First-principles data

Task: estimate the HSE06 result for KO3Ru [Pm-3m, cubic].
Answer: ΔEf -0.96 eV atom⁻¹

Q: What does MACE-MPA-0 (machine-learned potential) give for Cu2In5P4S4Sc [I-42m, tetragonal]?
A: The ΔEf is -0.42 eV atom⁻¹.

Q: What does LDA give for Nb4Pt3Rh [Pmmm, orthorhombic] (remark: doubtful: it includes the strain energy of another functional's geometry)?
A: The ΔEf is -0.60 eV atom⁻¹.

Task: estimate the MACE-MPA-0 (machine-learned potential) result for La2MgO5Sr [Immm, orthorhombic].
Answer: ΔEf -3.17 eV atom⁻¹

Task: estimate the MACE-MPA-0 (machine-learned potential) result for LuZr8 [P6/mmm].
Answer: ΔEf 0.03 eV atom⁻¹

Q: What does BEEF-vdW give for GaMoRh6 [P4/mmm, tetragonal] (remark: doubtful: it includes the strain energy of another functional's geometry)?
A: The ΔEf is -0.29 eV atom⁻¹.

Task: estimate the LAK result for GePb3Se4 [I4/mmm, tetragonal].
Answer: ΔEf -0.50 eV atom⁻¹

Q: What does TM give for AlCdNi2 [P4/mmm, tetragonal] (remark: doubtful: it includes the strain energy of another functional's geometry)?
A: The ΔEf is -0.33 eV atom⁻¹.

Q: What does r2SCAN give for Al2AsIn3N2P2 [Pm, monoclinic]?
A: The ΔEf is -0.35 eV atom⁻¹.

Task: estimate the optB88-vdW result for Au2CoSn [Fm-3m, cubic] (remark: not the ground state; doubtful: it includes the strain energy of another functional's geometry).
Answer: ΔEf 0.33 eV atom⁻¹

Q: What does r2SCAN give for BaLi4Sb2 [R-3m] (remark: doubtful: it includes the strain energy of another functional's geometry)?
A: The ΔEf is -0.92 eV atom⁻¹.

Q: What does PBEsol give for SrSiF6 [R-3]?
A: The ΔEf is -3.60 eV atom⁻¹.

Q: What does HSE06 give for PdAg3 [P63/mmc] (remark: doubtful: it includes the strain energy of another functional's geometry)?
A: The ΔEf is -0.10 eV atom⁻¹.

Q: What does PBEsol give for InSbTe2 [P4/mmm, tetragonal]?
A: The ΔEf is -0.18 eV atom⁻¹.

Q: What does LDA give for InNiY [P63/mmc, hexagonal] (remark: doubtful: it includes the strain energy of another functional's geometry)?
A: The ΔEf is -0.41 eV atom⁻¹.

Task: estimate the vdW-DF-cx result for N2Sc3Sn2Ti [P3m1, trigonal] (remark: doubtful: it includes the strain energy of another functional's geometry).
Answer: ΔEf -1.40 eV atom⁻¹

Task: estimate the PBEsol result for Ti2GaC [R3m].
Answer: ΔEf -0.81 eV atom⁻¹

Q: What does LDA give for monoclinic O2Zr [P21/c, monoclinic] (remark: doubtful: it includes the strain energy of another functional's geometry)?
A: The ΔEf is -3.85 eV atom⁻¹.
Experimentally, it has a formation enthalpy of -1101 kJ/mol, or -3.802 eV per atom (at 298.15 K).

Q: What does MACE-MPA-0 (machine-learned potential) give for palmierite-type Ba3Nb2O8?
A: The ΔEf is -3.00 eV atom⁻¹.

Q: What does LDA give for Ni3InSn2 [P6/mmm] (remark: doubtful: it includes the strain energy of another functional's geometry)?
A: The ΔEf is -0.31 eV atom⁻¹.

Task: estimate the SCAN+rVV10 result for PoSn [F-43m, cubic].
Answer: ΔEf 0.21 eV atom⁻¹

Task: estimate the r2SCAN+SOC result for BiCZr6 [R-3, rhombohedral].
Answer: ΔEf -0.39 eV atom⁻¹

Task: estimate the r2SCAN+D3(BJ) result for Ir3Ta [I4/mmm, tetragonal].
Answer: ΔEf -0.67 eV atom⁻¹

Q: What does LDA give for OsPdSc2 [P4/mmm, tetragonal]?
A: The ΔEf is -0.76 eV atom⁻¹.